Simulation summary

crystal; symmetry; case; method; remark; result; experimental value
CaLa2Mg; P4mm; -; r2SCAN; -; "ρλ perpendicular to the c-axis 13.93 10⁻¹⁶ Ω m²; out-of-plane (c-axis) ρλ product 21.48 10⁻¹⁶ Ω m²"; -
InNiSi2Y; I-4m2; -; MACE-MPA-0 (machine-learned potential); -; "C44 20.38 GPa; Poisson's ratio (Voigt–Reuss–Hill average) 0.365; polycrystalline longitudinal sound velocity 4.853 km s⁻¹; speed of sound (shear waves, polycrystal) 2.234 km s⁻¹; Debye temperature from elastic wave velocities 287.3 K"; -
AlCl6Cr; R-3; -; PBEsol; -; E_f -1.26 eV per atom; -
TaNbRu2; Imma; -; PBEsol; -; "mean density of states in a window of roughly ±0.4 eV centred on EF 0.901 states/eV per atom; Voigt–Reuss–Hill shear modulus 57.80 GPa; VRH Young's modulus 161.6 GPa; largest normal-mode wavenumber at the simulation cell's Brillouin-zone center 235.5 cm⁻¹; energy relative to the composition-weighted average of TaRu and NbRu in their Cmmm forms 0.402 meV atom⁻¹; Poisson's ratio (Voigt–Reuss–Hill average) 0.398"; -
MgY2ZrN4; I-42m; on the lattice of MgIn2ZrN4; r2SCAN; -; "⟨dNN⟩ 2.091 Å; ⟨d⟩ from the Y site to its 4 NNs 2.196 Å"; -
Hf3S6Se4Zr2; P3m1; -; rVV10; -; E_f -1.53 eV per atom; -
H2HfS; R3m; -; HSE06; -; computed minimum direct energy gap 1.154 eV; -
ZnCdSSe; Pmc21; -; PBEsol; -; atomic volume 23.4 A^3/atom; -
Bi3Sc6Se2Te; C2/m; -; TM; -; E_f -1.09 eV per atom; -
AgAuZn2; Fm-3m; -; PBEsol; -; E_f -0.17 eV per atom; -
IrTi; Cmmm; -1.5% biaxial strain in the (001) plane; optB86b-vdW; -; atomic volume 14.6 A^3/atom; unstrained IrTi (P4/mmm): volume = 15.21 Å³/atom (diffraction)
tetragonal palladium(II) oxide; P42/mmc; +2% uniaxial strain along [001]; r2SCAN; -; "a 3.027 Å; cell parameter along the c axis 5.481 Å; mass density 8.094 g/cm^3; ⟨dNN⟩ 2.042 Å; shortest O–neighbor distance in the first coordination shell 2.042 Å; maximum first-shell O–neighbour separation r_max 2.042 Å"; unstrained PdO (P42/mmc): a = 3.03, c = 5.33 Å (X-ray and neutron diffraction), density = 8.3 g/cm³
β-cristobalite silica; I-42d; -1% uniaxial strain along [110]; mBEEF; -; "ΔE vs. the undeformed cell 0.461 meV atom⁻¹; axial stress under uniaxial loading (tensile positive) -0.837 GPa"; -
La2ScSi2; Immm; -; PET-OMAD-S (machine-learned potential); -; bulk modulus B0 63 GPa; -
Ge4MnS2Se3; R3m; -; PET-OMat-S (machine-learned potential); not the ground state; E_f -0.26 eV per atom; -
CdK4P2; R-3m; -; HSE06; -; computed energy gap 1.56 eV; -